{"compound": "MoSe2", "space_group": "No. 187", "system": "pressure: 0.5 GPa", "method": "mTASK", "remark": "doubtful", "CBM effective mass [m_e]": 0.79, "experimental value": "MoSe2 (P63/mmc): electron mass = 0.8 m_e (monolayer)"}
{"compound": "C3H5N9", "space_group": "P-1", "system": "-1.5% biaxial strain in the (001) plane", "method": "rVV10", "remark": "doubtful", "directionally averaged hole effective mass (harmonic mean) [m_e]": 5.438}
{"compound": "MnPd", "space_group": "No. 123", "method": "PBEsol", "remark": "not the ground state", "magnetic moment per atom [μB/atom]": 2.18}
{"compound": "GaAl4N5", "space_group": "I4/m", "system": "-4.5% uniaxial strain along [100]", "method": "HSE06", "calculated lowest direct band-gap energy E_dir [eV]": 5.455, "directionally averaged hole effective mass (harmonic mean) [m_e]": 0.567, "ΔE vs. the undeformed cell [meV/atom]": 24.80, "σ (uniaxial, tension positive) [GPa]": -22.28}
{"compound": "TaNb5N6", "space_group": "R3", "method": "PET-OMat-S (machine-learned potential)", "volume per atom [Å³/atom]": 13.4}
{"compound": "O4PbW", "space_group": "No. 15", "system": "at the lattice parameters of CeWO4", "method": "PBEsol", "calculated band gap Eg [eV]": 1.56, "experimental value": "unstrained O4PbW (scheelite, I41/a): band gap = 3.9 eV"}
{"compound": "C14H14NiO16", "space_group": "No. 2", "method": "vdW-DF", "volume per atom [Å³/atom]": 9.7, "experimental value": "volume = 9.54 Å³/atom (150 K, diffraction)"}
{"compound": "LiNaTe2Zn", "space_group": "No. 156", "system": "(0001)-plane biaxial strain: +3%, cell clamped out of plane", "method": "optB88-vdW+U", "calculated band gap Eg [eV]": 0.79}